## trigonal Cr9Si2O15(CH3)2(BO3) in P-3
r2SCAN+U+rVV10 results
maximum on-site magnetic moment: 2.40 μ_B
magnetic polarization J: 0.00 T
energy change from FM to the most stable non-FM ordering: -90 meV per magnetic atom

## trigonal Ni6O9V2 in P-31c
HSE06 results
volume: 10 A^3/atom

## CoNi3Si8 in I4/mmm
r²SCAN results
density: 5.00 g/cm³
energy above the convex hull of competing phases: -19 meV/atom
E_coh per atom: 5.06 eV/atom
density of states at the Fermi energy: 0.11 per eV per atom

## trigonal Ga2Hf2N5Na in P3m1
r²SCAN results
E_f: -1.2 eV/atom

## orthorhombic BGdS3 in Pna21
r²SCAN results
density: 4.48 g/cm³
energy above the convex hull of competing phases: 5 meV/atom
E_coh per atom: 5.22 eV/atom

## tetragonal HgMoO4 (mercury(II) molybdate) in I41/a
r2SCAN+U results
volume: 13 A^3/atom
experimental value: HgMoO4 (C2/c): volume = 13.58 Å³/atom (diffraction)

## Mg16GeTe18 in P3
HSE06 results
calculated band gap: 1.7 eV

## hexagonal Be3O4Sr in P6322, ion: Cu, by: interstitial, directions: 1
a search for hops corrected in HSE06 (with a learned potential, which alone relaxed some or all structures) results
Em (Cu_i, lowest-barrier path, HSE06): 1.34 eV

## monoclinic MnO8P2Sr in C2/m
r2SCAN+U results
E_f: -2.6 eV/atom

## cubic La2O7Pt2 in Fd-3m
r²SCAN results
density: 8.85 g/cm³
energy above the convex hull of competing phases: 1 meV/atom
E_coh per atom: 5.68 eV/atom

## rhombohedral Cu3GaMg2 in R-3m
r²SCAN results
E_f: -0.2 eV/atom

## rhombohedral GeS3Sb in R-3
r2SCAN+rVV10 results
E_f: -0.3 eV/atom